Q: What does r2SCAN+D3(BJ)-ATM give for monoclinic Ge<sub>2</sub>H<sub>8</sub>NO<sub>2</sub>P (space group P2<sub>1</sub>/c, monoclinic)?
A: The theoretical direct gap E<sub>g</sub>,dir is 3.713 eV.

Task: estimate the HSE06+D3(BJ) result for SbGaSe2Te (space group Cm).
Answer: theoretical direct gap E<sub>g</sub>,dir 0.729 eV

Task: estimate the OFR2 result for tetragonal ZrGe<sub>5</sub>N<sub>8</sub> (space group I-4, tetragonal).
Answer: theoretical direct gap E<sub>g</sub>,dir 1.354 eV

Task: estimate the GLLB-SC result for NaCl-type magnesium telluride.
Answer: theoretical direct gap E<sub>g</sub>,dir 3.634 eV
When MgTe (F-43m) is measured, the band gap is 3.6 eV.

Task: estimate the HSE06 hybrid DFT result for rhombohedral LiNa<sub>4</sub>I<sub>5</sub> (space group R-3m, rhombohedral) (+2% biaxial strain parallel to (11-20)).
Answer: theoretical direct gap E<sub>g</sub>,dir 4.559 eV, energy difference ΔE with respect to the unstrained lattice 2.314 meV atom⁻¹ and average of the two in-plane principal stresses (tension taken as positive) 0.561 GPa

Task: estimate the HSE06+D3(BJ) result for triclinic C<sub>18</sub>H<sub>10</sub>Se<sub>4</sub> (space group P-1, triclinic) (using the C<sub>18</sub>H<sub>10</sub>Te<sub>4</sub> cell parameters).
Answer: theoretical direct gap E<sub>g</sub>,dir 0.949 eV

Q: What does HSE06+D3(BJ) give for C4H6N4O3S2 (space group P-1) (-0.5% biaxial strain in the (100) plane)?
A: The theoretical direct gap E<sub>g</sub>,dir is 4.497 eV.

Task: estimate the TASK result for trigonal Cd<sub>6</sub>Mg<sub>2</sub>S<sub>7</sub>Se (space group P3m1, trigonal).
Answer: theoretical direct gap E<sub>g</sub>,dir 2.547 eV

Task: estimate the HSE06+D3(BJ) result for trigonal Sn<sub>3</sub>Zr<sub>2</sub>S<sub>4</sub>Se<sub>6</sub> (space group P3m1, trigonal).
Answer: theoretical direct gap E<sub>g</sub>,dir 1.558 eV

Q: What does DD-PBE0 give for orthorhombic RhSrBaH<sub>5</sub> (space group Imm2, orthorhombic) (under uniaxial strain of +1.2% in the [100] direction)?
A: The theoretical direct gap E<sub>g</sub>,dir is 1.179 eV.

Task: estimate the WC result for cubic BiHfSrNaO<sub>6</sub> (space group F-43m, cubic).
Answer: theoretical direct gap E<sub>g</sub>,dir 1.129 eV

Task: estimate the MS2 result for HfTiO4 (space group P-421m).
Answer: theoretical direct gap E<sub>g</sub>,dir 2.759 eV